Task: estimate the hybrid DFT (HSE06) result for ordered Zn0.25Cd0.75Te (R3m).
Answer: calculated lowest direct bandgap 1.532 eV

Q: What does MS-B86bl give for rock-salt cadmium(II) oxide?
A: The calculated electronic band gap is 0.0 eV.
As measured, CdO (Fm-3m) has a band gap of 0.84 eV (rocksalt, 300 K, indirect).

Task: estimate the optB88-vdW result for Sc4N3 (Pm-3m).
Answer: density of states within about 0.2 eV of the Fermi energy 0.494 states/eV per atom

Q: What does SCAN give for Nb4V2CN5 (P3m1)?
A: The density of states within about 0.4 eV of the Fermi energy is 0.327 states/eV per atom.

Task: estimate the PET-MAD-S 1.6 (machine-learned potential) result for Rb2InBiBr4Cl2 (P1).
Answer: K_0 12 GPa

Q: What does DFT (r2SCAN) give for LaNbO4 (lanthanum niobate) (I41/amd)?
A: The mean atomic volume is 16 Å³/atom.
In experiments on LaNbO4 (C2/c), the volume is 13.95 Å³/atom (diffraction).

Q: What does hybrid DFT (HSE06) give for PdNiSn4 (P4/mmm) (at 4 GPa)?
A: The density of states within about 0.2 eV of the Fermi energy is 0.317 states/eV per atom.

Task: estimate the TM result for MgZn2Se2Te (Imm2).
Answer: calculated lowest direct bandgap 1.429 eV

Q: What does DFT (r2SCAN) give for CdN6 (C2) (remark: doubtful)?
A: The lattice parameter b is 5.420 Å.

Task: estimate the PET-OMAD-S (machine-learned potential) result for BeHg3S4 (I-42m) (-0.5% biaxial strain in the (001) plane).
Answer: lowest optical phonon frequency at Γ (imaginary shown as negative) 32.44 cm⁻¹

Q: What does DFT (r2SCAN) give for Ba2OTe (P4/nmm)?
A: The lattice parameter a is 5.070 Å, the lattice parameter c is 10.06 Å, the crystal density is 5.373 g cm⁻³ and the ⟨d_NN⟩ is 2.795 Å.
Experimentally, it has a = 5.034, c = 9.944 Å (single crystal, 200 K, single-crystal X-ray diffraction).

Task: estimate the DFT (r2SCAN) result for Sc2GaAlN4 (P3m1).
Answer: lowest optical phonon frequency at Γ (imaginary shown as negative) 104.2 cm⁻¹